- BaFe2Nb2O9 (Fmm2): r2SCAN+U (remark: has imaginary modes; without LO-TO splitting) highest optical phonon frequency at Γ 966 cm-1
- CuLuB5O10 (Ibam, no. 72): r2SCAN (remark: without LO-TO splitting) highest optical phonon frequency at Γ 1466 cm-1
- Cu3Si (Pmmn, no. 59): r2SCAN (remark: without LO-TO splitting) highest optical phonon frequency at Γ 318 cm-1
- double perovskite ReInSr2O6: r2SCAN (remark: without LO-TO splitting) highest optical phonon frequency at Γ 789 cm-1
- IrAg3F7 (Cm, no. 8): PBEsol+U (remark: without LO-TO splitting) highest optical phonon frequency at Γ 577 cm-1
- Bi2Ge2S5 (P-3m1, no. 164): r2SCAN+rVV10 (remark: has imaginary modes; without LO-TO splitting) highest optical phonon frequency at Γ 281 cm-1
- SnZnCu2Se3S (Cm, no. 8): r2SCAN (remark: without LO-TO splitting) highest optical phonon frequency at Γ 309 cm-1
- SnCaI4 (C2/m, no. 12): r2SCAN+rVV10 (remark: without LO-TO splitting) highest optical phonon frequency at Γ 195 cm-1
- Ag3TaSe2S2 (Cmm2): r2SCAN+rVV10 (remark: without LO-TO splitting) highest optical phonon frequency at Γ 386 cm-1
- RhCaBa3O6 (R-3c, no. 167): PBEsol+U (remark: without LO-TO splitting) highest optical phonon frequency at Γ 552 cm-1
- γ-Ni2SiO4: r2SCAN+U (remark: without LO-TO splitting) highest optical phonon frequency at Γ 838 cm-1; vs observed: highest zone-centre phonon 849 cm⁻¹ (spinel, Raman)
- Sr5(BO3)3Cl (C2221): r2SCAN (remark: without LO-TO splitting) highest optical phonon frequency at Γ 1305 cm-1
- CoGeF6 (R-3): r2SCAN+U (remark: without LO-TO splitting) highest optical phonon frequency at Γ 656 cm-1
- Ni2WC8N8 (I4/mcm, no. 140): r2SCAN (remark: without LO-TO splitting) highest optical phonon frequency at Γ 2261 cm-1
- Ag3AsSe4 (Pmn21, no. 31): r2SCAN+rVV10 (remark: without LO-TO splitting) highest optical phonon frequency at Γ 279 cm-1
- MoLaSr2O6 (C2/m, no. 12): r2SCAN+U (remark: without LO-TO splitting) highest optical phonon frequency at Γ 750 cm-1